lanthanum cobalt oxide (La2CoO4) (P42/ncm, no. 138) was studied in hybrid DFT (HSE06), where its net spin moment equals 0.0 μB/atom.
Within r2SCAN+rVV10, tantalum telluride (Ta5Te2) (I4/mmm, no. 139) is found to have a net spin moment of 0.0 μB/atom.
scandium magnesium rhodium germanide (Sc2MgRh4Ge3) (P-4m2, no. 115) was studied in DFT (r2SCAN), where its net spin moment equals 0.0 μB/atom.
Within DFT (r2SCAN), NiPo (P63/mmc) is found to have a net spin moment of 0.0 μB/atom.
monoclinic perovskite BiMnO3 (C2/c, no. 15) was studied in r2SCAN+rVV10, where its net spin moment equals 0.8 μB/atom. As measured, it has a saturation moment per atom of 0.784 μB (monoclinic distorted perovskite, magnetization).
Ge1 O8 Sn6 (P63mc, no. 186) was studied in DFT (r2SCAN), where its net spin moment equals 0.0 μB/atom.
Within r2SCAN0, Ba3 K1 Mg8 O32 P8 (P-1, no. 2) (remark: the magnetic order is undecided) is found to have a net spin moment of 0.0 μB/atom.
Ac1 C1 Cl1 N2 (P21/m, no. 11) was studied in r2SCAN+rVV10, where its net spin moment equals 0.0 μB/atom.
Within DFT (r2SCAN), yttrium nickel arsenide (Y3Ni4As4) (Immm, no. 71) is found to have a net spin moment of 0.0 μB/atom.
Fe1 Sb2 Se4 (C2/m, no. 12) was studied in r2SCAN+rVV10, where its net spin moment equals 0.0 μB/atom.
Within DFT (r2SCAN), hafnium zirconium oxide (Hf15ZrO32) (P1, no. 1) is found to have a net spin moment of 0.0 μB/atom.
Within DFT (r2SCAN), MoZn7 (Fm-3m) is found to have a net spin moment of 0.0 μB/atom.